1. HfTiSi2O8 (Immm), neutral O vacancy (next to 1 Hf, 1 Si and 1 Ti), 48-atom cell: HSE06 (remark: doubtful: a hybrid seldom loses a moment, so this one has probably kept a false state from its start) calculated maximum gap around the Fermi energy 1.322 eV, calculated occupied-unoccupied gap 0.824 eV, total spin moment per cell 0.000 μ_B, maximum spin magnetic moment on a single atom 0.758 μ_B
2. LiCuIn2Se4 (I-42m, tetragonal), neutral selenium vacancy, calculated in a cell of 32 atoms: r2SCAN calculated maximum gap around the Fermi energy 0.341 eV, calculated occupied-unoccupied gap 0.341 eV [experiment: undoped LiCuIn2Se4 (alloy, I-42d): band gap = 1.5 eV]
3. LiO (C2/m, monoclinic), lithium-site magnesium, 12.5% Mg-doped: RS-DDH calculated maximum gap around the Fermi energy 4.893 eV, calculated occupied-unoccupied gap 4.893 eV, total spin moment per cell 1 μ_B, maximum spin magnetic moment on a single atom 0.516 μ_B [experiment: undoped LiO (P63/mmc): optical gap = 3.0 eV (powder, 295 K, UV/Vis diffuse reflectance)]
4. Ge6S3SeTe2 (Pm, monoclinic): HSE06 calculated maximum gap around the Fermi energy 0.832 eV, calculated occupied-unoccupied gap 0.832 eV
5. KAg2FeV2O8 (P-3), neutral K-on-Ag antisite, 42-atom cell: PBEsol (remark: not the ground state) calculated maximum gap around the Fermi energy 0.718 eV, calculated occupied-unoccupied gap 0.718 eV
6. TiGaF5 (C2/c, monoclinic), neutral gallium-on-titanium antisite, calculated in a cell of 28 atoms: r2SCAN calculated maximum gap around the Fermi energy 2.006 eV, calculated occupied-unoccupied gap 1.330 eV
7. ScNiAlO4 (Imma, orthorhombic), neutral oxygen vacancy (4-fold site), calculated in a cell of 28 atoms: HSE06 (remark: not the ground state) calculated maximum gap around the Fermi energy 2.116 eV, calculated occupied-unoccupied gap 2.116 eV, total spin moment per cell 8 μ_B, maximum spin magnetic moment on a single atom 1.731 μ_B
8. Mg3Cd2HgS6 (P3m1, trigonal), mercury-site lithium, 1-in-4 replacement: M06-SX calculated maximum gap around the Fermi energy 2.508 eV, calculated occupied-unoccupied gap 0.000 eV